DFT results

Q: What does DFT-PBE give for GdZnPO (space group R-3m) (+1% uniaxial strain along [1-100])?
A: The largest on-site spin moment is 6.877 μB.

Task: estimate the RPBE result for Mn2ZrTiO6 (space group R3) (+2.4% biaxial strain in the (0001) plane) (remark: not the ground state).
Answer: largest on-site spin moment 4.367 μB

Task: estimate the revPBE+U result for EuCdSTe (space group R3m).
Answer: largest on-site spin moment 6.727 μB

Q: What does revPBE give for La2TiFeO6 (space group P4/mmm) (remark: doubtful)?
A: The largest on-site spin moment is 1.814 μB.

Task: estimate the LDA+U result for a sheet of CrAsS4 (remark: not the ground state).
Answer: largest on-site spin moment 3.091 μB

Task: estimate the PBE+U result for NaMnSi2O6 (space group C2/c).
Answer: largest on-site spin moment 3.860 μB

Q: What does DFT-r2SCAN give for ScCrFeCoO6 (space group R3)?
A: The largest on-site spin moment is 3.864 μB.

Task: estimate the DFT-r2SCAN result for Ti3VO8 (space group Cm).
Answer: largest on-site spin moment 0.754 μB

Q: What does PBE+U give for HfVO4 (space group Cmmm) (-1.5% uniaxial strain along [001])?
A: The largest on-site spin moment is 1.039 μB.

Q: What does DFT-PBE give for CrFeO3 (space group R32) (+2.25% biaxial strain in the (11-20) plane, other dimensions held)?
A: The largest on-site spin moment is 3.530 μB, the energy relative to the unstrained structure is 12.78 meV/atom and the average in-plane stress (tensile positive) is 9.053 GPa.

Q: What does DFT-HSE06 give for PbRuO3 (space group Pm-3m) (at 10 GPa)?
A: The largest on-site spin moment is 1.087 μB.

Q: What does PBEsol0 give for gadolinia (Gd2O3) (space group P-3m1) (on the lattice of La2O3)?
A: The largest on-site spin moment is 6.859 μB.

Task: estimate the PBE+U result for Sr4Fe2O7 (space group Cmce).
Answer: largest on-site spin moment 4.140 μB

Task: estimate the DFT-PBEsol result for La2CoHfO6 (space group P4/mmm) (remark: doubtful).
Answer: largest on-site spin moment 0.458 μB

Experiment gives MnO2 (rutile, P42/mnm) an ordered moment of 2.34 μB (for Mn, neutron scattering).
Task: estimate the rSCAN result for manganese dioxide (MnO2) (space group Pa-3) (spins alternating (001) planes).
Answer: largest on-site spin moment 2.744 μB

Q: What does DFT-r2SCAN give for thallium metavanadate (TlVO3) (space group Pbcm)?
A: The largest on-site spin moment is 0.000 μB.